DFT results

Na<sub>2</sub>AcYS<sub>4</sub> in P2/m, P = 1.5 GPa
functional: HSE06
mean atomic volume: 24.3 Å³/atom

D03 Fe<sub>3</sub>Ga in Fm-3m, +4.5% [001]/[110] shear strain
functional: PBEsol
remark: without LO-TO splitting
highest-frequency Γ mode without LO–TO splitting: 309 cm-1

LaLuO<sub>3</sub> (lanthanum lutetium oxide) in P-6m2
functional: r2SCAN
mean electronic dielectric constant ε<sub>∞</sub>: 3.439
orientationally averaged refractive index in the long-wavelength limit: 1.855
extraordinary minus ordinary refractive index: 0.240

CaAg<sub>3</sub>Zn<sub>2</sub> in Cmmm
functional: LDA
mean atomic volume: 17.9 Å³/atom

NaO (disodium peroxide) in P4<sub>2</sub>/mnm
functional: WC
mean atomic volume: 15.5 Å³/atom
experimental value: NaO (P-62m): volume = 12.40 Å³/atom (diffraction)

LiCd<sub>2</sub>GaS<sub>4</sub> in I-42m, under biaxial strain of +1.5% in the (001) plane
functional: PBEsol
lowest zone-centre optic mode frequency (negative when imaginary): 65.35 cm-1

Heusler NbRu<sub>2</sub>Al, under biaxial strain of +1.5% in the (001) plane
functional: r2SCAN
mean atomic volume: 14.9 Å³/atom
experimental value: unstrained NbRu2Al (Fm-3m): volume = 14.43 Å³/atom (diffraction)

Li<sub>2</sub>SrSnTeSe<sub>3</sub> in Cm
functional: LDA
formation energy from the elements: -1.07 eV/atom

ordered Sr₀.₅Ca₀.₅In₂O₄ in F4̄3m
functional: MGGAC
remark: doubtful
orientationally averaged effective hole mass (harmonic average): 2.088 m₀

FrGaO<sub>2</sub> in I-42d, -3.6% (001) biaxial strain, out-of-plane dimension fixed
functional: HSE06+BSE
refractive index at 589 nm including excitonic effects: 2.016

CdPbSSe in R3m
functional: r2SCAN+SOC
conduction-band effective mass: 0.60 m₀

Ti<sub>2</sub>IrSi<sub>5</sub> in C222
functional: rSCAN
N(E) within ~0.2 eV of E<sub>F</sub>: 0.450 states/eV per atom

SrMgZn<sub>2</sub>F<sub>8</sub> in Cmmm
functional: r2SCAN
remark: without LO-TO splitting
highest-frequency Γ mode without LO–TO splitting: 511 cm-1

TiNbSnC in P63mc
functional: PET-MAD-S 1.6 (machine-learned potential)
bulk modulus K: 126 GPa

ScInAl<sub>2</sub>N<sub>4</sub> in R3m, under biaxial strain of +1% in the (0001) plane
functional: PET-OMat-S (machine-learned potential)
mean atomic volume: 10.5 Å³/atom

NiTa in P4/nmm
functional: LDA
mean atomic volume: 13.8 Å³/atom

InMoO<sub>4</sub>F in C2/m, uniaxial strain ∥ [001]: -1.5%
functional: HSE06
calculated direct band gap: 5.590 eV

Cd<sub>2</sub>Pb<sub>3</sub>S<sub>3</sub>Se<sub>2</sub> in Imm2, in the unit cell of Cd<sub>2</sub>Hg<sub>3</sub>S<sub>3</sub>Se<sub>2</sub>
functional: GW (G0W0@r2SCAN)
calculated bandgap energy: 0.88 eV

Ta<sub>3</sub>Pd<sub>2</sub> in I4/mmm
functional: r2SCAN
lattice parameter a: 3.276 angstrom
cell parameter along the c axis: 15.56 angstrom
D<sub>calc</sub>: 15.03 g/cm3
⟨d<sub>NN</sub>⟩: 2.742 angstrom
mean Ta–neighbor distance (14 nearest neighbors): 2.991 angstrom

L12 TiPd<sub>3</sub>, under biaxial strain of +1.5% in the (111) plane
functional: r2SCAN
lowest zone-centre optic mode frequency (negative when imaginary): 121.3 cm-1

Na<sub>4</sub>ZnAs<sub>2</sub> in R-3m, -2.4% (0001) biaxial strain, out-of-plane dimension fixed
functional: PET-MAD-S 1.6 (machine-learned potential)
strain-induced change in total energy: 5.315 meV per atom
average of the two in-plane principal stresses (tension taken as positive): -1.431 GPa

MoV2C2 in R-3m
functional: RPA@r2SCAN
formation energy from the elements: -0.29 eV/atom

MgWRh<sub>2</sub> in P4/mmm, +4.5% (100) biaxial strain, out-of-plane dimension fixed
functional: HSE06
N(E) within ~0.2 eV of E<sub>F</sub>: 0.528 states/eV per atom
Fermi velocity averaged over the Fermi surface: 5.957 10⁵ m/s
strain-induced change in total energy: 71.86 meV per atom
average of the two in-plane principal stresses (tension taken as positive): 15.08 GPa

NbWAu<sub>2</sub> in Pmmm
functional: SCAN
remark: doubtful: it includes the strain energy of another functional's geometry
formation energy from the elements: 0.11 eV/atom

t-lanthanum orthoniobate, under biaxial strain of -0.8% in the (001) plane
functional: HISS
calculated bandgap energy: 6.78 eV
experimental value: unstrained LaNbO4 (monoclinic fergusonite, C2/c): band gap = 4.35 eV (powder, UV-vis diffuse reflectance)

γ-TaNO, uniaxial strain ∥ [001]: -4.5%
functional: r2SCAN+D3(BJ)
lowest zone-centre optic mode frequency (negative when imaginary): 49.62 cm-1
mean electronic dielectric constant ε<sub>∞</sub>: 6.798
orientationally averaged refractive index in the long-wavelength limit: 2.607

Sc<sub>2</sub>AlN<sub>3</sub> in Pmmm
functional: LDA
G<sub>Hill</sub>: 179.0 GPa
Young's modulus (Voigt–Reuss–Hill average): 429.1 GPa
isotropic Poisson ratio (VRH): 0.199
longitudinal wave velocity of the polycrystalline aggregate: 10.42 km s⁻¹
transverse acoustic velocity v<sub>T</sub> in polycrystalline form: 6.390 km s⁻¹

InAl<sub>2</sub>PSb<sub>2</sub> in Imm2
functional: PET-OMat-S (machine-learned potential)
mean atomic volume: 28.6 Å³/atom

Pd<sub>2</sub>Ge in P4/nmm
functional: HSE06
N(E) within ~0.4 eV of E<sub>F</sub>: 0.156 states/eV per atom

HfTi<sub>3</sub>CN<sub>3</sub> in Pm-3m
functional: PET-OMAD-S (machine-learned potential)
remark: without LO-TO splitting
highest-frequency Γ mode without LO–TO splitting: 613 cm-1

MgHg<sub>2</sub>ZnTe<sub>4</sub> in P3m1
functional: v2-sregTM
orientationally averaged effective hole mass (harmonic average): 0.131 m₀

zinc-blende cadmium(II) selenide in F-43m
functional: optB86b-vdW
remark: without LO-TO splitting
highest-frequency Γ mode without LO–TO splitting: 163 cm-1
experimental value: zone-centre TO phonon = 169 cm⁻¹ (zincblende, 300 K)